Computed values

SiGe [R3m] (+1.6% biaxial strain in the (0001) plane) was studied in GGA-PBEsol, where its cell length a equals 7.981 angstrom, its length of lattice vector c equals 9.567 angstrom, its crystal density equals 3.803 g/cm^3, its average nearest-neighbor distance ⟨d$_{NN}$⟩ equals 2.403 angstrom, its shortest bond length from Ge to its first coordination sphere equals 2.409 angstrom and its maximum first-shell Ge–neighbour separation r$_{max}$ equals 2.468 angstrom.

Within GGA-PBEsol, CaCu5-type LaCo$_5$ (biaxially strained by +1.6% in the (11$\bar{2}$0) plane, cell otherwise fixed) is found to have a computed E$_{gap}$ of 0.00 eV.

Within GGA-PBEsol, BaPbTi$_2$O$_6$ [I4mm, No. 107] (ε$_{biax}$ = +1.6% in the (001) plane) is found to have a (001) out-of-plane strain of -2.331 %.

CoCu2Al2 [R3m] (-1% biaxial strain in the (0001) plane) was studied in PET-OMat-S (machine-learned potential), where its average volume per atom equals 12.9 Å3/atom.

Within r²SCAN, Nb$_3$Mo$_3$C$_4$ [P4mm, No. 99] (2.5 GPa) is found to have an average volume per atom of 12.2 Å3/atom.

A sheet of WMo2S6 (+2.4% biaxial strain in its plane) was studied in GGA-PBEsol, where its strain energy equals 16.62 meV atom⁻¹ and its mean in-plane 2D stress (positive = tensile) equals 3.878 N/m.

As measured, unstrained BaNbO3 (Pm-3m) has a volume of 13.18 Å³/atom (diffraction). cubic BaNbO$_3$ (ε$_{biax}$ = -2% in the (001) plane) was studied in GGA-PBE, where its average volume per atom equals 13.7 Å3/atom.

AgAuNi4Sn4 [Pm] (-2.4% uniaxial strain along [010]) was studied in DFT-LDA, where its average volume per atom equals 16.0 Å3/atom.